Calculated properties

When tetragonal Ca₄Zr₃O₁₀ (I4/mmm, no. 139) is calculated with MACE-MPA-0 (machine-learned potential), the mean atomic volume is 14.6 Å^3/atom.

When C15 ZrCo₂ (+1.5% biaxial strain in the (001) plane) is calculated with PBEsol, the mean atomic volume is 13.3 Å^3/atom. In the lab, unstrained ZrCo2 (Fd-3m) shows a volume of 13.89 Å³/atom (diffraction).

When trigonal IrCoPbO₆ (P312, no. 149) is calculated with PBEsol, the mean atomic volume is 12.1 Å^3/atom.

We ran TM on cubic beryllium peroxide (BeO₂) (Pa3̄, no. 205) and found that its mean atomic volume is 6.5 Å^3/atom.

When RbAlSe2O8 (P-3m1) (at 4 GPa) is calculated with SevenNet-l3i5 (machine-learned potential), the mean atomic volume is 14.9 Å^3/atom.

We ran r2SCAN on trigonal La₆O₆SeS₂ (P3̄1m, no. 162) and found that its mean atomic volume is 20.1 Å^3/atom.

When tetragonal chromium nitride (CrN) (I4/mmm, no. 139) is calculated with optB86b-vdW, the mean atomic volume is 8.6 Å^3/atom. Experimentally, CrN (Fm-3m) has a volume of 8.92 Å³/atom (diffraction).

When wurtzite zinc sulfide is calculated with r2SCAN, the mean atomic volume is 19.6 Å^3/atom. As measured, it has a volume of 19.81 Å³/atom (diffraction).